- rocksalt ZrN (#225): DFT (PBE) density of states within about 0.2 eV of the Fermi level 0.332 states/eV per atom, mean Fermi velocity 10.29 10⁵ m/s, shear modulus (Hill average) 146.5 GPa, Young's modulus (Hill average) 367.6 GPa, elastic constant C11 523.1 GPa, elastic constant C12 113.1 GPa; vs expt.: shear modulus = 157 GPa (cubic rocksalt), Young's modulus = 510 GPa (fcc), C11 = 471 GPa (295 K, neutron scattering), C12 = 88 GPa (295 K, neutron scattering)
- L12 Ni3Pt (Pm-3m): DFT (PBEsol) density of states within about 0.2 eV of the Fermi level 1.628 states/eV per atom, mean Fermi velocity 2.543 10⁵ m/s, spin polarisation near the Fermi level -61.38 %, largest spin moment on one atom 0.680 μB, Drude plasma energy (mean over directions) 6.641 eV, resistivity times mean free path, ρλ (mean over directions) 4.464 10⁻¹⁶ Ω m²
- SrRuO₃ (strontium ruthenium oxide) (#140), +1.6% biaxial strain in the (001) plane: PBE+rVV10L density of states within about 0.2 eV of the Fermi level 0.543 states/eV per atom, spin polarisation near the Fermi level -24.46 %, largest spin moment on one atom 1.175 μB; vs expt.: unstrained SrRuO3 (Pnma): ordered moment = 1.4 μB (for Ru, neutron powder diffraction)
- CaZn2Sb2 (P-3m1), at 1 GPa: DFT (PBEsol) density of states within about 0.2 eV of the Fermi level 0.050 states/eV per atom
- intermetallic PtCuAl₂ (#164): DFT (PBE) density of states within about 0.2 eV of the Fermi level 0.413 states/eV per atom, mean Fermi velocity 8.395 10⁵ m/s
- Co4HfZrSi4 (P4/mmm), +3.6% uniaxial strain along [110], other dimensions held: r²SCAN+rVV10 density of states within about 0.2 eV of the Fermi level 0.550 states/eV per atom
- WMoN₂ (tungsten molybdenum nitride) (#25), +0.75% uniaxial strain along [100]: DFT-LDA density of states within about 0.2 eV of the Fermi level 0.504 states/eV per atom, mean Fermi velocity 5.680 10⁵ m/s, energy relative to the unstrained cell 1.010 meV/atom, uniaxial stress, positive in tension 4.302 GPa
- Hf₂Nb₃C₂N₃ (#12): rSCAN density of states within about 0.2 eV of the Fermi level 0.357 states/eV per atom
- Nb₂Zr₂TiN₅ (niobium zirconium titanium nitride) (#166), on the lattice of Hf2Zr2TiN5: DFT (PBE) (remark: doubtful: the k-mesh, or the interpolation on it, may be too coarse) density of states within about 0.2 eV of the Fermi level 0.387 states/eV per atom
- TaV₂CN₂ (#38), -1.6% biaxial strain in the (001) plane: r2SCAN meta-GGA density of states within about 0.2 eV of the Fermi level 0.569 states/eV per atom, energy relative to the unstrained cell 12.36 meV/atom, mean in-plane stress, positive in tension -13.06 GPa
- Li₂F (lithium fluoride) (#164), -1.6% uniaxial strain along [11-20]: DFT (PBE) (remark: doubtful) density of states within about 0.2 eV of the Fermi level 0.135 states/eV per atom
- IrPd₃GeSi₃ (#146), at 4.5 GPa: DFT (PBEsol) density of states within about 0.2 eV of the Fermi level 0.340 states/eV per atom
- BiO₂ (bismuth oxide) (#136), +1.2% uniaxial strain along [001]: DFT-LDA density of states within about 0.2 eV of the Fermi level 0.377 states/eV per atom
- PdAuSn6Bi2 (C2), on the lattice of NiAuSn6Bi2: DFT (PBEsol) density of states within about 0.2 eV of the Fermi level 0.432 states/eV per atom
- AlCu (R-3m): DFT-LDA density of states within about 0.2 eV of the Fermi level 0.322 states/eV per atom, mean Fermi velocity 9.468 10⁵ m/s
- PdNiSi₂ (palladium nickel silicide) (#31), -1% uniaxial strain along [001]: r2SCAN meta-GGA density of states within about 0.2 eV of the Fermi level 0.264 states/eV per atom
- intermetallic Co₃Cu₃Sn₂ (#160), on the lattice of Co3Au3Sn2: DFT-LDA density of states within about 0.2 eV of the Fermi level 0.874 states/eV per atom, spin polarisation near the Fermi level -42.81 %, largest spin moment on one atom 1.444 μB
- Nb₂TaPdSi₄ (niobium tantalum palladium silicide) (#6): DFT (PBEsol) density of states within about 0.2 eV of the Fermi level 0.421 states/eV per atom
- KCrF3 (Pm-3m), at 8 GPa: DFT (PBEsol) density of states within about 0.2 eV of the Fermi level 0.163 states/eV per atom, spin polarisation near the Fermi level 100 %, largest spin moment on one atom 3.497 μB; vs expt.: KCrF3 (monoclinic perovskite (I112/m), C2/m) at ambient pressure: ordered moment = 3.34 μB (for Cr, 10 K, neutron powder diffraction)
- perovskite-type YRh₃B, +4.5% biaxial strain in the (110) plane: DFT (PBE) density of states within about 0.2 eV of the Fermi level 0.738 states/eV per atom, energy relative to the unstrained cell 53.14 meV/atom, mean in-plane stress, positive in tension 11.93 GPa
- Al2B2N3Sb (Amm2), at 4 GPa: revPBE density of states within about 0.2 eV of the Fermi level 0.161 states/eV per atom
- Cs₂LiGaI₆ (cesium lithium gallium iodide) (#123): DFT (PBEsol) density of states within about 0.2 eV of the Fermi level 0.256 states/eV per atom
- intermetallic Ag₆InSn (#123): DFT (PBEsol) density of states within about 0.2 eV of the Fermi level 0.259 states/eV per atom
- NbO2 (I41/amd): DFT (PBE) density of states within about 0.2 eV of the Fermi level 0.247 states/eV per atom
- Sn₆PbSi₃ (tin lead silicide) (#8): LAK (remark: doubtful) density of states within about 0.2 eV of the Fermi level 0.010 states/eV per atom
- BaSrRu2O6 (Amm2), +1% uniaxial strain along [001]: vdW-DF-cx density of states within about 0.2 eV of the Fermi level 0.671 states/eV per atom, energy relative to the unstrained cell 0.663 meV/atom, uniaxial stress, positive in tension 1.562 GPa
- CrMnTe2 (Pnnm), -0.75% biaxial strain in the (001) plane: DFT-LDA density of states within about 0.2 eV of the Fermi level 0.846 states/eV per atom, largest spin moment on one atom 2.825 μB, energy relative to the unstrained cell 0.948 meV/atom, mean in-plane stress, positive in tension -0.834 GPa
- Zr₂GeO₆ (#139): DFT (PBEsol) density of states within about 0.2 eV of the Fermi level 0.050 states/eV per atom
- hcp Ag (#194), -3% biaxial strain in the (0001) plane, other dimensions held: SCC-DFTB (tight binding) density of states within about 0.2 eV of the Fermi level 0.338 states/eV per atom, mean Fermi velocity 11.50 10⁵ m/s, energy relative to the unstrained cell 26.97 meV/atom, mean in-plane stress, positive in tension -7.729 GPa
- intermetallic WMo (#65), -1% biaxial strain in the (100) plane: LDA (VWN) density of states within about 0.2 eV of the Fermi level 0.541 states/eV per atom
- β-GaTe: PBE+D3(BJ) density of states within about 0.2 eV of the Fermi level 0.018 states/eV per atom, shear modulus (Hill average) 17.43 GPa, Young's modulus (Hill average) 43.10 GPa, elastic constant C11 72.96 GPa, elastic constant C12 19.78 GPa, elastic constant C13 10.21 GPa
- intermetallic Zr₂Ag (#139): r2SCAN meta-GGA density of states within about 0.2 eV of the Fermi level 0.563 states/eV per atom, mean Fermi velocity 4.418 10⁵ m/s